SOGGA11 run on W3ReS7Se (P3m1, trigonal), Te(S) (site 7 of 7), 1-in-21 replacement (remark: doubtful: it includes the strain energy of another functional's geometry) finished: substitutional energy = 1.00 eV
r2SCAN meta-GGA run on stannite-type Cu2HgSnSe4 finished: unit-cell parameter a = 5.870 Å, cell length c = 11.47 Å; vs experimental value: a = 5.814 Å (tetragonal)
r2SCAN meta-GGA run on LaGa2 (Fd-3m, cubic), Pb(Ga), 3.12% Pb doping finished: unit-cell parameter a = 8.081 Å, average of the 6 shortest interatomic distances from the doping site = 2.990 Å, relative variation of the volume per atom = 1.558 %
r2SCAN meta-GGA run on Rb2Sc2Bi2Se (I4/mmm), neutral Sc-on-Bi antisite, 35-atom cell finished: average outward displacement of the defect's nearest neighbors = 0.535 Å, largest host-atom relaxation distance = 1.202 Å
DFT-LDA run on Rb3Mn2Br7 (I4/mmm), (100) surface, 7.9 Å film (remark: not the ground state) finished: calculated bandgap = 0.15 eV
r2SCAN+SOC run on Ca4Ag2InGa (R-3m, rhombohedral), (11-20) slab, t_film = 5.2 Å finished: work function φ = 3.02 eV
HSE06 hybrid DFT run on rock-salt ZrC (Fm-3m) finished: electronic density of states near the Fermi level (within about 0.4 eV) = 0.115 states/eV per atom
DFT (PBEsol) run on Cu5Si (P-62m, hexagonal), (10-10) slab, t_film = 7.6 Å (remark: doubtful) finished: work function φ = 4.56 eV
MACE-MPA-0+D3(BJ) (machine-learned potential) run on InGaB2As2P2 (P1, triclinic) finished: ΔH_mix relative to InGaB2As4 (Cm) and InGaB2P4 (Cm) = 7.111 meV/atom
r2SCAN+SOC run on Ge5Si (R32, rhombohedral), Sn(Si), 1-in-8 replacement (remark: doubtful: it includes the strain energy of another functional's geometry) finished: substitutional energy = 0.31 eV
PBEsol+DMFT run on Zn3CuS4 (P-43m, cubic) finished: calculated bandgap = 0.00 eV
DFT-LDA run on TaAs2 (I4/mmm, tetragonal) finished: electronic density of states near the Fermi level (within about 0.2 eV) = 0.454 states/eV per atom, average v_F = 8.866 10⁵ m/s
TASK run on MgZnGa2Al2O8 (Imm2, orthorhombic), neutral H(i), 28-site supercell finished: net magnetic moment of the simulation cell (spin only) = 1 μ_B, largest atomic spin magnetic moment = 0.342 μ_B
r2SCAN meta-GGA run on ScAg4 (I4/m, tetragonal) finished: unit-cell parameter a = 6.607 Å, cell length c = 4.064 Å, crystal density = 8.918 g/cm3, average nearest-neighbor distance = 2.912 Å, shortest interatomic distance = 2.910 Å; vs experimental value: a = 6.574, c = 4.069 Å (diffraction)
HISS run on Fe6Ga2B (P31m) finished: electronic density of states near the Fermi level (within about 0.4 eV) = 0.207 states/eV per atom, spin polarisation in the vicinity of the Fermi level = -15.68 %, largest atomic spin magnetic moment = 3.047 μ_B
r2SCAN+rVV10 run on Sc2Ni6Si (C2/m, monoclinic), (0 0 1) slab, t_film = 10.7 Å finished: work function φ = 4.70 eV